DFT results

Crystal, Symmetry, Case, Method, Result, observed
RbY2CuS4, Cmcm, -, PET-MAD-S 1.6 (machine-learned potential), lowest optical phonon at the zone centre (negative if imaginary) 48.15 cm⁻¹, -
Bi3InS3Se3, R3m, -, PET-MAD-S 1.6+D3(BJ) (machine-learned potential), lowest optical phonon at the zone centre (negative if imaginary) 18.65 cm⁻¹, -
AuSbO2, P4mm, -, SevenNet-l3i5 (machine-learned potential), lowest optical phonon at the zone centre (negative if imaginary) 32.45 cm⁻¹, -
AsI3, R-3, -, SevenNet-0+D3(BJ) (machine-learned potential), lowest optical phonon at the zone centre (negative if imaginary) 33.92 cm⁻¹, -
Li2TaNbO6, Pmm2, -, MACE-MPA-0 (machine-learned potential), lowest optical phonon at the zone centre (negative if imaginary) 73.58 cm⁻¹, -
Mg3Sb2, P-3m1, on the lattice of Mg3Bi2, PET-OMAD-S (machine-learned potential), lowest optical phonon at the zone centre (negative if imaginary) 72.60 cm⁻¹, -
Hg4SSe2Te, P3m1, on the lattice of Cd4SSe2Te, SevenNet-0 (machine-learned potential), lowest optical phonon at the zone centre (negative if imaginary) 12.10 cm⁻¹, -
MnFe4Pd5, P2/m, -, MACE-MPA-0 (machine-learned potential), lowest optical phonon at the zone centre (negative if imaginary) 80.88 cm⁻¹, -
ZnGa6SiN8, P-42m, -, PET-OMat-S (machine-learned potential), lowest optical phonon at the zone centre (negative if imaginary) 139.9 cm⁻¹, -
WCo7, P4/mmm, -, SevenNet-l3i5 (machine-learned potential), lowest optical phonon at the zone centre (negative if imaginary) 81.55 cm⁻¹, -
NbP, I41md, -, GGA-PBE, lowest optical phonon at the zone centre (negative if imaginary) 179.1 cm⁻¹, -
Ba2ZrTiO6, I4mm, keeping the Pb2ZrTiO6 lattice, GGA-PBE, lowest optical phonon at the zone centre (negative if imaginary) 81.80 cm⁻¹; mean electronic relative permittivity 5.283; long-wavelength refractive index (mean over directions) 2.299; birefringence (extraordinary less ordinary index) -0.105, -
Zr2N2O, I4/mmm, -, GGA-PBE, lowest optical phonon at the zone centre (negative if imaginary) 168.6 cm⁻¹, -
HgGaSe2, I-42m, -, MACE-MPA-0 (machine-learned potential), lowest optical phonon at the zone centre (negative if imaginary) -41.46 cm⁻¹, -
LaSbO4, Cmc21, -, SevenNet-l3i5 (machine-learned potential), lowest optical phonon at the zone centre (negative if imaginary) 88.71 cm⁻¹, -
Ga2TeSe, R3m, "-3.6% (0001) biaxial strain, out-of-plane dimension fixed", LDA, lowest optical phonon at the zone centre (negative if imaginary) 52.78 cm⁻¹, -
wurtzite InSb, P63mc, -, MACE-MPA-0 (machine-learned potential), lowest optical phonon at the zone centre (negative if imaginary) 35.34 cm⁻¹, -
PbZnTe2, -, "sheet, +1% biaxial strain in its plane", GGA-PBE, lowest optical phonon at the zone centre (negative if imaginary) 17.35 cm⁻¹, -
HfWSiPd, Pmmm, -, PET-OMAD-S (machine-learned potential), lowest optical phonon at the zone centre (negative if imaginary) 102.3 cm⁻¹, -
GaAl2N3, Immm, -, GGA-PBEsol, lowest optical phonon at the zone centre (negative if imaginary) 192.0 cm⁻¹; mean electronic relative permittivity 5.936; long-wavelength refractive index (mean over directions) 2.436, "GaAl2N3 (alloy, P63mc): refractive index = 2.211 (film, along c, prism coupling at 632.8 nm)"
rhombohedral Sb, R-3m, at 3 GPa, PET-OMat-S (machine-learned potential), lowest optical phonon at the zone centre (negative if imaginary) 102.8 cm⁻¹, -
Al4P3As, Cm, -, GGA-PBEsol, lowest optical phonon at the zone centre (negative if imaginary) 86.52 cm⁻¹; mean electronic relative permittivity 8.600, -
KNaGa2Te4, I422, +1% axial strain in the [110] direction, MACE-MPA-0 (machine-learned potential), lowest optical phonon at the zone centre (negative if imaginary) 28.11 cm⁻¹, -
AgCoO2, R-3m, +4.5% shear deformation between [0001] and [11-20], GGA-PBEsol, lowest optical phonon at the zone centre (negative if imaginary) 88.83 cm⁻¹, -
Al5P2As3, R3m, -, SevenNet-l3i5 (machine-learned potential), lowest optical phonon at the zone centre (negative if imaginary) 51.97 cm⁻¹, -
SrAgAs, P63/mmc, -1.2% axial strain in the [1-100] direction, LDA, lowest optical phonon at the zone centre (negative if imaginary) 46.94 cm⁻¹, -
wurtzite AlAs, P63mc, -, GGA-PBEsol, lowest optical phonon at the zone centre (negative if imaginary) 67.06 cm⁻¹, -
MgZr2As3Cl, P4/mmm, -, GGA-PBEsol, lowest optical phonon at the zone centre (negative if imaginary) 47.66 cm⁻¹, -
MgZn2S2Se, P3m1, -, GGA-PBE, lowest optical phonon at the zone centre (negative if imaginary) 56.56 cm⁻¹, -
Sr2HfSnO6, Fm-3m, -, r²SCAN, lowest optical phonon at the zone centre (negative if imaginary) -159.1 cm⁻¹, -
rock salt TiN, Fm-3m, -0.75% axial strain in the [110] direction, GGA-PBEsol, lowest optical phonon at the zone centre (negative if imaginary) 532.0 cm⁻¹, -
LuScIn2N4, Cm, -, GGA-PBE, lowest optical phonon at the zone centre (negative if imaginary) 98.82 cm⁻¹, -